DFT results

Ga at the In position (Ga<sub>In</sub>) (site 2 of 6) in In<sub>6</sub>PAs<sub>5</sub> in P3m1, trigonal (substituted fraction x = 1/24) was studied in r2SCAN+D3(BJ)-ATM, where its computed widest DOS gap near the Fermi level E<sub>F</sub> equals 0.272 eV and its computed electronic gap between occupied and empty levels equals 0.272 eV.
Within vdW-DF-cx, the (110) facet of intermetallic Fe<sub>2</sub>CuNi in P4/mmm, tetragonal (7.1 Å thick) (remark: doubtful: it includes the strain energy of another functional's geometry) is found to have a γ<sub>surf</sub> of 2.48 J/m2.
In experiments on SnSb (Fm-3m), the volume is 28.79 Å³/atom (diffraction). Within LDA, SnSb (tin antimonide) in Immm, orthorhombic is found to have a mean atomic volume of 27.5 Å^3/atom.
Within PBEsol, a neutral F interstitial (F<sub>i</sub>) in monoclinic sodium hydroxide (supercell size: 24 atoms, reference: pure elements) is found to have a defect formation energy of -1.63 eV.
Zn<sub>5</sub>S<sub>2</sub>Se<sub>2</sub>Te in Imm2, orthorhombic was studied in PBEsol, where its mean atomic volume equals 22.1 Å^3/atom.
Within PBEsol, vanadium at the W position in niobium tungsten selenide (NbWSe<sub>4</sub>) in P-6m2, hexagonal (substituted fraction x = 1/4) (remark: doubtful: it includes the strain energy of another functional's geometry) is found to have a substitution energy of -0.28 eV.
PdSeS in P2<sub>1</sub>/c, monoclinic was studied in PET-OMAD-S (machine-learned potential) (remark: without LO-TO splitting), where its highest optical phonon frequency at Γ equals 426 cm^-1.
H at the O position (H<sub>O</sub>) (next to 2 Ca and 2 Hf) in calcium hafnium oxide (CaHf<sub>2</sub>O<sub>5</sub>) in Cmcm, orthorhombic (substituted fraction x = 1/20) was studied in LDA, where its length of lattice vector a equals 3.885 Å, its cell parameter along the b axis equals 10.62 Å, its c-axis lattice parameter equals 10.83 Å, its doped-site bond distance d<sub>avg</sub>, averaged over the 4 nearest neighbours equals 2.290 Å and its relative variation of the volume per atom equals 0.336 %.
Within PBEsol, a neutral Sn antisite on the Pt site (Sn<sub>Pt</sub>) in fluorite-type PtSn<sub>2</sub> in Fm-3m, cubic (simulation box of 24 atoms) (remark: doubtful) is found to have a DOS within ~0.4 eV of E<sub>F</sub> of 0.490 states/eV per atom.
rubidium copper bromide (RbCuBr<sub>3</sub>) in Pbcn, orthorhombic was studied in LDA (remark: not the ground state), where its computed VBM–CBM gap equals 0.00 eV.
Within PBEsol, the (10-10) facet of silver subfluoride (Ag<sub>2</sub>F) (7.6 Å thick) is found to have an electron work function of 4.93 eV.
The (11-20) facet of GaBAs<sub>2</sub> in R3m, rhombohedral (7.4 Å thick) was studied in SCAN (remark: doubtful: it includes the strain energy of another functional's geometry), where its γ<sub>surf</sub> equals 0.58 J/m2.
Within HSE06, I at the S position (I<sub>S</sub>) in HfSSe in P-3m1, trigonal (substituted fraction x = 1/8) is found to have a computed widest DOS gap near the Fermi level E<sub>F</sub> of 1.055 eV and a computed electronic gap between occupied and empty levels of 0.000 eV.
Within PBEsol, the (100) facet of intermetallic MnFe<sub>5</sub> in P2/m, monoclinic (9.6 Å thick) (remark: doubtful) is found to have a DOS within ~0.2 eV of E<sub>F</sub> of 1.117 states/eV per atom, a spin polarization ratio near the Fermi energy of 3.44 % and a max. atomic spin moment m<sub>s</sub> of 2.605 μB.
the indium gallium aluminum sulfide InGaAl2S6 in Cm was studied in PBEsol, where its mass per unit volume equals 3.586 g/cc, its average nearest-neighbor distance ⟨d<sub>NN</sub>⟩ equals 2.320 Å, its length of lattice vector a equals 15.67 Å, its cell parameter along the b axis equals 3.684 Å, its c-axis lattice parameter equals 7.092 Å and its lattice angle β of the conventional cell equals 103.0 degrees.
The (110) facet of intermetallic ScHfCu<sub>2</sub> in P4/mmm, tetragonal (9.0 Å thick) was studied in PET-OMat-S (machine-learned potential), where its γ<sub>surf</sub> equals 1.34 J/m2.
Within PBEsol, Li4AlGa3O8 in C2 (remark: doubtful) is found to have a hole effective mass (harmonic mean over directions) of 2.198 m_0.
In the lab, MgO (Fm-3m) shows an ionisation energy of 6.7 eV (MIES). Within PBEsol, the (110) facet of rocksalt magnesium oxide (4.5 Å thick) is found to have a valence band maximum below the vacuum level of 4.56 eV.
Within PBE+D3(BJ), Ge substituting for Ga (next to 1 Ga and 3 Se) in In2Ga2SSe3 in P3m1 (1 in 8) is found to have a substitution energy of 1.38 eV.
Within LDA, the (110) facet of intermetallic Fe<sub>2</sub>PtNi in Pmmm, orthorhombic (6.3 Å thick) is found to have a magnetic moment per atom of 1.65 μB/atom.
The (11-20) facet of Al<sub>2</sub>PAs in P3m1, trigonal (7.9 Å thick) was studied in LDA (remark: doubtful: it includes the strain energy of another functional's geometry), where its γ<sub>surf</sub> equals 0.89 J/m2.
hafnium zirconium titanium nitride (HfZr<sub>2</sub>Ti<sub>2</sub>N<sub>5</sub>) in Immm, orthorhombic was studied in PBEsol, where its mass per unit volume equals 8.093 g/cc, its average nearest-neighbor distance ⟨d<sub>NN</sub>⟩ equals 2.183 Å, its length of lattice vector a equals 3.120 Å, its cell parameter along the b axis equals 4.426 Å, its c-axis lattice parameter equals 15.65 Å and its average bond length from Zr to its 6 closest atoms equals 2.241 Å.
Within HSE06, scandium indium gallium nitride (Sc<sub>2</sub>InGaN<sub>4</sub>) in P2<sub>1</sub>/m, monoclinic is found to have a computed VBM–CBM gap of 2.60 eV.
Within PBE, Si<sub>4</sub>Ge<sub>3</sub>C in P-43m, cubic is found to have a length of lattice vector a of 5.283 Å.